Calculated properties

We ran DFT-PBEsol on PtNiSi2 (Pmn21) and found that its volume per atom is 13.4 Å³/atom.
When tetragonal C3Si (P-4m2, no. 115) is calculated with RPBE, the computed energy band gap is 1.36 eV.
Measurements on CrSb (B8_1 (NiAs type), P63/mmc) at ambient pressure find an ordered moment of 2.7 μB (for Cr, given as 2S, below Neel point, neutron diffraction). When hexagonal CrSb (P63/mmc, no. 194) (external pressure of 7.5 GPa) is calculated with DFT-PBEsol, the DOS near EF (about ±0.2 eV) is 0.559 states/eV per atom, the Fermi velocity averaged over the Fermi surface is 4.449 10⁵ m/s, the spin polarization near the Fermi level is 17.68 % and the maximum site-projected spin moment is 2.553 μ_B.
We ran PW91 on trigonal Co3Ni2Pd (P-3m1, no. 164) and found that its computed energy band gap is 0.00 eV.
When trigonal PbGeCSi (P3m1, no. 156) is calculated with DFT-r2SCAN (remark: doubtful: it includes the strain energy of another functional's geometry), the ΔEf is 0.62 eV/atom.
When tetragonal ordered Sr0.5Ca0.5NbO3 (P4/mmm, no. 123) is calculated with DFT (LDA), the DOS near EF (about ±0.2 eV) is 0.236 states/eV per atom.
We ran DFT-PBEsol on α-Ge3N4 (-0.8% biaxial strain parallel to (0001)) and found that its out-of-plane strain normal to (0001) is 0.536 %.
In the lab, SiS2 (bulk chain structure of edge-sharing tetrahedra, Ibam) shows a highest zone-centre phonon of 630 cm⁻¹ (Raman). When HP3-SiS2 is calculated with DFT-PBE (remark: without LO-TO splitting), the highest Γ-point phonon frequency is 532 cm-1.
We ran DFT-PBE on trigonal ordered Hf0.5Zr0.5SSe (P-3m1, no. 164) (uniaxial strain ε = +2% along [1-100]) (remark: doubtful: the gap is so narrow that the bands may be crossed or inverted) and found that its computed smallest valence-to-conduction band gap at the same k-point is 0.527 eV.
We ran DFT (LDA) on TaNbCo6 (P4/mmm) and found that its ΔEf is -0.31 eV/atom.
We ran DFT-PBE on rhombohedral Pb7S4Se3 (R-3m, no. 166) (uniaxial strain ε = -2% along [11-20]) and found that its energy difference ΔE with respect to the unstrained lattice is 2.200 meV/atom and its σ (uniaxial, tension positive) is -1.245 GPa.
We ran DFT-PBE on V2Fe3C2 (C2/c) and found that its volume per atom is 9.5 Å³/atom.
When TaNb3Co8 (R3m) (+1% biaxial strain in the (0001) plane) is calculated with DFT-PBE, the lattice constant a is 4.799 Å, the lattice parameter c is 23.12 Å, the density ρ is 10.06 g cm⁻³, the mean distance to the closest neighbouring atom is 2.500 Å, the shortest Ta–neighbor distance in the first coordination shell is 2.781 Å and the largest Ta–ligand distance in the first coordination shell is 2.954 Å.
We ran PET-OMat-S (machine-learned potential) on Ag3ClBr2 (P-6m2) (remark: without LO-TO splitting) and found that its highest Γ-point phonon frequency is 150 cm-1.
We ran DFT (LDA) on orthorhombic Li4TiO4 (Cmcm, no. 63) (strained +4.5% in shear between [001] and [010]) (remark: doubtful) and found that its hole eff. mass (directional harmonic avg.) is 2.342 m0.
We ran DFT-r2SCAN on monoclinic Nb6As5P (C2, no. 5) (+3% biaxial strain parallel to (001)) and found that its energy difference ΔE with respect to the unstrained lattice is 35.36 meV/atom and its average in-plane normal stress (+ tensile, − compressive) is 10.16 GPa.